Compound; Space group; Case; Method; Remark; Calculated bandgap energy [eV]; expt.
monoclinic HfSiO4; No. 4; -2% isotropic strain within the (001) plane; GGA-PBEsol; -; 4.80; unstrained HfSiO4 (amorphous): band gap = 6.0 eV
PbSnAs2; R3m; -; HSE06@PBE; doubtful: the step to a band edge, which was taken from another method's bands, may not hold here; 0.62; -
Ta2V2CN3; P3m1; on the lattice of Ta2Nb2CN3; optB88-vdW; -; 0.00; -
cubic perovskite CdCsF3; No. 221; -; GGA-PBE; -; 3.21; -
wurtzite InP; No. 186; -; r²SCAN; -; 1.11; InP (P63mc): band gap = 1.42 eV (nanostructure, 300 K, photoluminescence)
monoclinic HgPb3S2Se2; No. 8; -; HSE06@PBE; -; 0.93; -
2H-WSe2; -; -; GW (G₀W₀@PBE); -; 1.23; band gap = 1.3 eV (2H, time-resolved ARPES)
Pb4SSe3; P4/mmm; -; HSE; -; 0.68; -
monoclinic Sn4S5Se3; No. 8; -2.4% isotropic strain within the (001) plane; HSE06@PBE; -; 0.97; unstrained SnS1.25Se0.75 (alloy, P-3m1): optical gap = 1.71 eV (300 K, piezoreflectance)
tetragonal SnHfPb2O6; No. 123; -; HSE06@PBE; -; 3.63; -
cubic SnK2Cl6; No. 225; +1.2% strain applied along the [110] axis; GW (G₀W₀@PBE); -; 4.68; -
trigonal Zr3HfSe8; No. 164; +1.6% isotropic strain within the (0001) plane; GFN1-xTB (tight binding); doubtful: it relaxed to a cell whose proportions differ from the given one's by over 8%; 0.00; -
hexagonal HfGaP2F; No. 187; -; HSE; -; 0.43; -
cubic NiAl3N; No. 221; -; HSE; -; 0.00; -
tetragonal SnTiBa2O6; No. 123; at the lattice parameters of Pb2TiSnO6; GGA-PBEsol; -; 1.87; -
hexagonal Ru6HfSrSi4; No. 191; -; GGA-PBEsol; -; 0.00; -
rhombohedral Fe3Ru3S8; No. 166; -; GGA-PBE; -; 0.00; -
tetragonal BaLi4N2; No. 141; -; GGA-PBE; -; 0.71; -
gamma-CuI; No. 216; -; HSE; -; 2.68; band gap = 3.1 eV (approximate value)
Zn6SeTe5; P3m1; -1% uniaxial strain along [1-100]; HSE06@PBE; -; 1.51; -
trigonal InZr2S3; No. 164; -0.8% isotropic strain within the (10-10) plane; GGA-PBE; -; 0.00; -
monoclinic SiGe5N8; No. 6; -; HSE06@PBE; -; 4.04; -
monoclinic VMgAsO6; No. 8; at p = 1.5 GPa; HSE; -; 3.87; -
trigonal RuWN2; No. 156; at p = 10 GPa; optB88-vdW; -; 0.00; -